Y2ReB6 (Pbam): theory against experiment

Volume: calculated: r²SCAN 10.84 Å³/atom | measured: 10.81 Å³/atom (diffraction)